Computed values

monoclinic Cr3Se4 was studied in r²SCAN, from the optical spectrum, where its plasma frequency ω_p of the free electrons equals 1.73 eV.

ferroelectric lithium metaniobate was studied in Boltzmann equation in r²SCAN, where its coherence fraction κ_C/(κ_P + κ_C) at room temperature from r2SCAN BTE calculations equals 10.31 %, its κ_L,max/κ_L,min at room temperature (r2SCAN, BTE) equals 1.36, its minimum principal component of κ_ph(300 K) from the BTE at the r²SCAN level equals 4.08 W m-1 K-1, its mean relative phonon linewidth at room temperature (BTE, r2SCAN) equals 3.03 % and its r²SCAN-calculated mean κ_ph at room temperature equals 4.56 W m-1 K-1. When it is measured, the thermal conductivity is 4.434 W/(m K) (295 K).

CoCu3Al6 in P3m1, no. 156 was studied in DFT-r2SCAN, where its bandwidth of hyperbolic dispersion equals 0.18 eV, its CIELAB chroma C*_ab equals 7, its L* equals 77, its a* value equals 2, its CIELAB yellow-blue coordinate b* equals -7 and its lowest of the three principal plasma energies equals 2.86 eV.

AgHgSI in P212121, no. 19 was studied in r²SCAN+rVV10, where its cell volume per atom equals 29 Å3/atom. Experimentally, AgHgSI (Pmma) has a volume of 29.06 Å³/atom (diffraction).

Within DFT-r2SCAN, Al8SbAs7 in F-43m is found to have a lattice thermal conductivity along the a axis at room temperature from the Boltzmann transport equation with r2SCAN of 57.05 W m-1 K-1, a r2SCAN lattice thermal conductivity κ_L in the b direction at room temperature from the phonon Boltzmann equation of 57.05 W m-1 K-1, a κ_ph ∥ c (300 K, BTE, r2SCAN) of 57.05 W m-1 K-1, a κ-weighted median phonon MFP (r2SCAN, BTE, 300 K) of 413.9 nm, a directionally averaged lattice thermal conductivity κ_l at room temperature for a monoisotopic composition (Peierls–Boltzmann equation, r2SCAN) of 57.69 W m-1 K-1 and a Γ_4ph/Γ_total of heat-carrying phonons at room temperature (r2SCAN, BTE) of 13.2 %.

Within DFT-r2SCAN, the antifluorite dipotassium monoxide (111) surface is found to have an ionization potential of 2.0 eV.

Pb4La2O7 in P-1, no. 2 was studied in DFT-HSE06, where its formation enthalpy equals -2.0 eV per atom.

Sc3Ni4Ge4 in Immm, no. 71 was studied in DFT-r2SCAN, where its electrical resistivity of a square nanowire 8 nm wide at room temperature (r2SCAN, with any SOC correction) equals 46.0 μΩ cm, its Drude relaxation time at room temperature (r2SCAN, with any spin-orbit correction) equals 15.3 fs, its ρ_ph(77 K) from Ziman's resistivity formula equals 6.13 μΩ cm, its plasma frequency (r2SCAN, with any SOC correction) equals 2.67 eV, its phonon-limited TCR at room temperature (r2SCAN, including any SOC correction) equals 0.370 % per K and its ratio of worst-direction to best-direction resistivity in r2SCAN, after any SOC correction equals 2.60.